Calculated properties

Crystal & Space group & System & Method & Result & measured \\
\hline
beta-cristobalite silica & I-42d, no. 122 & applied [110]–[001] shear of +4.5% & N12 & E_strain 3.421 meV/atom; stress in shear 2.071 GPa & - \\
ScZrCuZn & P4mm, no. 99 & - & DFT-r2SCAN & density of electronic states g(E) within roughly 0.2 eV on either side of the Fermi level 0.660 states/eV per atom; average electron speed at the Fermi level 3.259 10⁵ m/s; degree of spin polarisation around E_F -2.71 %; highest spin moment of any atom 0.610 μB; polarization-averaged intraband plasma energy 3.687 eV; intraband plasma frequency ω_p (E ∥ ab) 4.017 eV & - \\
K₂LiYI₆ & R3, no. 146 & - & PET-MAD-S 1.6 (machine-learned potential) & lowest q = 0 optical phonon frequency ν_opt (minus sign if imaginary) 22.57 1/cm & - \\
MgLaY & I4mm & +2.25% shear strain between [110] and [001] & DFT-PBEsol & lowest q = 0 optical phonon frequency ν_opt (minus sign if imaginary) 60.52 1/cm & - \\
Nb₃Ru & Immm, no. 71 & - & RPA@r2SCAN & heat of formation -0.2 eV atom⁻¹ & - \\
geikielite (MgTiO3) & R-3 & - & PET-OMAD-S (machine-learned potential) & compression modulus 168 GPa & bulk modulus 161 GPa (single crystal, high-pressure single-crystal X-ray diffraction) \\
Cd₂Sn₂NAs₃ & C2, no. 5 & - & DFT (LDA) & atomic volume 23 Å3/atom & - \\
ZrWS2Te2 & P3m1 & on the lattice of TiWS2Te2 & r2SCAN+rVV10 & mean nearest-neighbour distance 2.584 Å; average Zr-site bond length (3 nearest neighbors) 2.491 Å & - \\